NbPt12Zn3 (space group P4/mmm), Ga substituting for Pt (site 2 of 5), 1 in 24
functional: r²SCAN
lattice constant a: 3.946 Å
lattice constant c: 15.37 Å
mean distance from the doped site to its 12 nearest neighbours: 2.724 Å
change in volume per atom: -0.219 %

orthorhombic lanthanum aluminate (space group Imma), gallium at the aluminum position, 1 out of 12
functional: HSE06
lattice constant a: 5.357 Å
lattice constant b: 7.568 Å
lattice constant c: 5.381 Å
mean distance from the doped site to its 6 nearest neighbours: 1.953 Å
change in volume per atom: 0.729 %

hexagonal zirconium disulfide (space group P63mc), selenium at the sulfur position (site 1 of 2), 1 out of 16
functional: r2SCAN+D3(BJ)
lattice constant a: 3.684 Å
lattice constant c: 11.86 Å
mean distance from the doped site to its 3 nearest neighbours: 2.685 Å
change in volume per atom: 0.868 %

AcOCl (space group P4/nmm)
functional: r²SCAN
lattice constant a: 4.258 Å
lattice constant c: 7.141 Å
density: 7.144 g/cm³
mean distance to the nearest neighbour: 2.734 Å
mean distance from Cl to its 18 nearest neighbours: 3.618 Å
observed: a = 4.24, c = 7.08 Å (tetragonal), density 7.23 g/cm³ (298 K)

C40 TiSi2 (space group P6222)
functional: r²SCAN
lattice constant a: 4.705 Å
lattice constant c: 6.562 Å
density: 4.120 g/cm³
mean distance to the nearest neighbour: 2.564 Å
mean distance from Si to its 10 nearest neighbours: 2.658 Å
observed: TiSi2 (C54, Fddd): density 4.04 g/cm³; TiSi2 (P6422): a = 4.71, c = 6.53 Å (film, convergent-beam electron diffraction with pattern matching)

Cd2Hg3STe4 (space group Cm)
functional: r²SCAN
lattice constant a: 7.887 Å
lattice constant b: 4.553 Å
lattice constant c: 18.74 Å

hexagonal cesium nickel bromide (space group P63/mmc)
functional: r²SCAN
lattice constant a: 7.574 Å
lattice constant c: 6.269 Å
observed: a = 7.5 Å (hexagonal, cell with c = 6.24 A)

trigonal Cd7 S6 Se2 Zn1 (space group P3m1)
functional: r²SCAN
lattice constant a: 4.161 Å
lattice constant c: 27.20 Å